{"compound": "ordered Rb0.5K0.5BiO3", "space_group": "Fm-3m, no. 225", "method": "r2SCAN", "shear modulus [GPa]": 80, "Young's modulus [GPa]": 191}
{"compound": "Ti6Nb2CN7", "space_group": "R-3m", "method": "r2SCAN", "bulk modulus [GPa]": 297}
{"compound": "Na2CdGeO4", "space_group": "Pmn2_1, no. 31", "method": "HSE06", "theoretical least direct gap [eV]": 3.74, "density [g/cm³]": 4.21, "energy above competing phases [meV/atom]": -12}
{"compound": "Ho5YN4", "space_group": "P-3m1, no. 164", "method": "r2SCAN", "energy of formation [eV per atom]": -1.60}
{"compound": "D022 TaPd3 (111)", "space_group": "I4/mmm, no. 139", "method": "r2SCAN", "surface energy [J/m²]": 2.24}
{"compound": "PbMo6O12", "space_group": "R-3", "system": "temperature: 300", "method": "r2SCAN", "lattice thermal conductivity along c at 300 K by the Boltzmann equation in r2SCAN [W/(m K)]": 4.72}
{"compound": "MgAl2SiAs4", "space_group": "Cmcm, no. 63", "method": "r2SCAN", "net moment [μB per atom]": 0.00}
{"compound": "Mo3C2", "space_group": "C2/m", "method": "r2SCAN", "logarithmic mean energy of the phonons that couple in r2SCAN [meV]": 19.1, "London penetration depth without defects in r2SCAN [nm]": 80, "coherence length without defects in r2SCAN [nm]": 8, "spread of the superconducting gap over the Fermi surface in r2SCAN [%]": 30, "product of λ and the phonons' mean square energy in r2SCAN [meV²]": 1091}
{"compound": "SrPb2Sn2", "space_group": "Cmcm", "method": "r2SCAN", "volume [Å³ per atom]": 30.6}
{"compound": "ScHf2B2N2", "space_group": "R-3m, no. 166", "system": "spin-orbit: if heavy", "method": "Ziman's formula (on r2SCAN's electron-phonon coupling, with PBEsol's spin-orbit correction)", "rise of the phonon-limited resistivity with temperature at 300 K in r2SCAN, with any correction for spin-orbit coupling [% per K]": 0.478}
{"compound": "ordered HgAs1.5P0.5", "space_group": "P2_1, no. 4", "system": "temperature: 300", "method": "derived from AMSET without the carriers' screening of phonons (r2SCAN's bands fitted to HSE06's, with spin-orbit coupling), and from the phonons' Boltzmann equation (r2SCAN)", "peak figure of merit with holes at 600 K for the lattice scaled from 300 K": 2.05}
{"compound": "ZnIn2GeN4", "space_group": "I-42m", "method": "r2SCAN", "volume [Å³ per atom]": 13.4}
{"compound": "Sc3Zr5N", "space_group": "P3m1, no. 156", "method": "r2SCAN", "density [g/cm³]": 5.19, "energy above competing phases [meV/atom]": 75, "cohesive energy [eV/atom]": 5.45, "states at Fermi level [per eV per atom]": 0.86}
{"compound": "Ti2SiTe2", "space_group": "R-3m, no. 166", "system": "spin-orbit: if heavy", "method": "the Boltzmann equation for a metal (on r2SCAN's electron-phonon coupling, with PBEsol's spin-orbit correction)", "phonon-limited resistivity at 300 K in r2SCAN, with any correction for spin-orbit coupling [μΩ cm]": 37.01, "phonon-limited resistivity at 300 K along the best direction [μΩ cm]": 27.98, "ratio of the highest to the lowest resistivity by direction": 3.74, "mean free path of electrons at 300 K in r2SCAN, with any correction for spin-orbit coupling [nm]": 7.5, "Drude lifetime of the electrons at 300 K in r2SCAN, with any correction for spin-orbit coupling [fs]": 12.5, "resistivity at 300 K of a square wire 8 nm wide in r2SCAN, with any correction for spin-orbit coupling [μΩ cm]": 44.1}
{"compound": "HfSe", "space_group": "P-6m2, no. 187", "method": "r2SCAN", "theoretical band gap [eV]": 0.00}
{"compound": "PdBi", "space_group": "Cmcm, no. 63", "method": "r2SCAN+rVV10", "net moment [μB per atom]": 0.00}
{"compound": "ordered Sn0.5Ge0.5Se0.125S0.875", "space_group": "P2_1, no. 4", "method": "HSE06", "theoretical band gap [eV]": 1.24}
{"compound": "Ge4Si5O18", "space_group": "C2/c, no. 15", "method": "G0W0 with spin-orbit coupling", "theoretical band gap [eV]": 7.63}
{"compound": "ordered Cd0.5Zn0.5Sb0.5As0.5", "space_group": "Pca2_1, no. 29", "method": "perturbation theory (r2SCAN)", "electronic permittivity, as AMSET was given it": 20.9}
{"compound": "Co4B6O13", "space_group": "I-43m, no. 217", "method": "r2SCAN+U", "net moment [μB per atom]": 0.00}
{"compound": "Zn3InNS3", "space_group": "R3m, no. 160", "method": "r2SCAN+rVV10", "bulk modulus [GPa]": 93}
{"compound": "TaSi2 (001)", "space_group": "I4/mmm, no. 139", "lab value": "TaSi2 (P6222): work function 4.71 eV (298 K)", "method": "r2SCAN", "work function [eV]": 4.15}
{"compound": "RuP4", "space_group": "P21/c", "lab value": "RuP4 (P-1): volume 15.44 Å³/atom (diffraction)", "method": "r2SCAN", "volume [Å³ per atom]": 15.7}
{"compound": "Ca2CuWO6", "space_group": "P-1, no. 2", "method": "r2SCAN+U", "volume [Å³ per atom]": 11.7}